DFT results

crystal  space group  case  functional  remark  result  lab value
Sc2Ti2O7  C2/m  -  r²SCAN  -  ρ 3.434 g/cm3; mean distance to the closest neighbouring atom 1.872 Å; unit-cell edge length a 6.365 Å; b-axis lattice constant 8.892 Å; cell length c 5.171 Å; lattice angle β of the conventional cell 100.4 °  -
Al3Si2N3O4  I-4m2  -  HSE06  -  calculated bandgap 0.0 eV  -
SrY2O4  #62  -  HSE12s  -  volume per atom 14 Å3/atom  volume = 14.58 Å³/atom (diffraction)
Si4CGe3  Amm2  -  GFN1-xTB (tight binding)  -  DOS within ~0.2 eV of EF 0.184 states/eV per atom  -
Rb2AuCl  #63  -  HSE06  -  unit-cell edge length a 4.783 Å; b-axis lattice constant 26.32 Å; cell length c 4.832 Å; ρ 4.405 g/cm3; mean distance to the closest neighbouring atom 3.199 Å  -
Ti4CuZn  #123  -  MACE-MPA-0 (machine-learned potential)  -  single-crystal elastic constant C44 84.60 GPa; Poisson's ratio (Voigt–Reuss–Hill average) 0.332; speed of sound (longitudinal, polycrystalline) 5.761 km s⁻¹; isotropic aggregate VS 2.889 km s⁻¹; elastic Debye temperature θD 384.7 K  -
LaZr2NbO8  I-4  -  HSE06  -  volume per atom 12 Å3/atom  -
Hf3ZrCN3  #47  -  PET-OMAD-S (machine-learned potential)  -  volume per atom 12 Å3/atom  -
ZrSe2  R-3m  at 2 GPa  GFN1-xTB (tight binding)  doubtful: it relaxed to a cell whose proportions differ from the given one's by over 8%  volume per atom 24 Å3/atom  -
LiFeI4  #82  -  PBEsol+SOC  -  maximum site-projected spin moment 3.456 μB; maximum absolute m_orb over all atomic sites 0.131 μB  -
ordered ZnTe0.25S0.75  #186  -  r²SCAN  -  ρ 4.656 g/cm3; mean distance to the closest neighbouring atom 2.382 Å; unit-cell edge length a 7.868 Å; cell length c 6.457 Å; average distance d_avg from S to the 4 nearest atoms 2.358 Å; average distance d_avg from Te to the 4 nearest atoms 2.596 Å  -
SrHfAs2O8  #164  -  PBEsol  -  mh* (harmonic average over directions) 2.272 mₑ; shear modulus (VRH average) 36.82 GPa; VRH Young's modulus 94.46 GPa; single-crystal elastic constant C11 156.4 GPa; single-crystal elastic constant C12 78.55 GPa  -
PtNi5  #187  on the lattice of CoNi5  r²SCAN  -  mean distance to the closest neighbouring atom 2.405 Å; Pt-site bond length averaged over the 12 nearest neighbours 2.538 Å  -
RbCdInBr6  #149  -  HSE06  -  calculated min. direct gap 3.896 eV  -
HfSn4Se9Te  #156  on the lattice of HfPt4Se9Te  HSE06  -  DOS within ~0.4 eV of EF 0.060 states/eV per atom  -
In4GeSb2S  #121  -  HSE06  doubtful: the gap is so narrow that the bands may be inverted  mh* (harmonic average over directions) 0.069 mₑ  -